C18H24O2 (P-1): calculated and measured properties

Volume. Calculations give 8.02 Å³/atom with r2SCAN+rVV10. Measurements give 8.66 Å³/atom (233 K, diffraction).